{"formula": "Ag2GaInSe4", "sg": "I-4, tetragonal", "xc": "DD-r²SCANH with spin-orbit coupling", "calculated band gap [eV]": 1.26, "measured": "AgGa0.5In0.5Se2 (alloy, I-42d): band gap = 1.4 eV (optical transmission edge)"}
{"formula": "8H-zinc monosulfide", "xc": "r2SCAN", "calculated band gap [eV]": 2.72, "measured": "band gap = 3.83 eV (8H)"}
{"formula": "hexagonal GaInO3", "xc": "HSE06", "calculated band gap [eV]": 3.28, "measured": "GaInO3 (β-Ga2O3 type, C2/m): band gap = 3.3 eV (approximate)"}
{"formula": "BiNbO4 (bismuth orthoniobate)", "sg": "Pnna, orthorhombic", "xc": "an optimally tuned hybrid with spin-orbit coupling", "calculated band gap [eV]": 4.39, "measured": "band gap = 3.08 eV (powder, diffuse reflectance)"}